First-principles data

Calculations on cubic perovskite cesium lead bromide (+3% [110] uniaxial strain) with DFT-PBEsol yield a volume of 41 Å^3/atom. As measured, unstrained CsPbBr3 (Pm-3m) has a volume of 40.45 Å³/atom (diffraction).

Calculations on thiospinel CuTi2S4 (Fd-3m) (-1% biaxial strain in the (001) plane) with DFT (r2SCAN) yield a volume of 18 Å^3/atom. Measurements on unstrained CuTi2S4 (Fd-3m) find a volume of 17.89 Å³/atom (293 K, diffraction).

With PET-OMAD-S (machine-learned potential), we obtain for CuIn4 (I4/mmm) (-1.5% [100] uniaxial strain) a volume of 22 Å^3/atom.

Calculations on CaMgCl4 (C2/m) (C2/m configuration, 67% heteroatomic pairs) with r2SCAN+rVV10 yield a volume of 25 Å^3/atom.

Calculations on CdAlGaS4 (I-4) (-3% biaxial strain in the (110) plane) with rev-vdW-DF2 yield a volume of 22 Å^3/atom.

Calculations on lanthanum scandate (P3m1) with MACE-MPA-0 (machine-learned potential) yield a volume of 14 Å^3/atom. When LaScO3 (Pnma) is measured, the volume is 13.31 Å³/atom (diffraction).

With DFT (LDA), we obtain for MgZn5S6 (P3m1) a volume of 19 Å^3/atom.

With DFT-PBE, we obtain for SrPbTi2O6 (Pmm2) a volume of 14 Å^3/atom.

Calculations on Gd6Cd22Al (Fm-3m) with PBE+U yield a volume of 24 Å^3/atom.

With DFT-PBE, we obtain for ZnZrCSe (P3m1) a volume of 20 Å^3/atom.

Calculations on ordered In0.5Al0.5Sb (Cm) (+2% [010] uniaxial strain) with MACE-MPA-0 (machine-learned potential) yield a volume of 26 Å^3/atom.

Calculations on ordered Ta0.75Nb0.25C (Pmm2) (+0.5% [001] uniaxial strain) with DFT-PBE yield a volume of 12 Å^3/atom.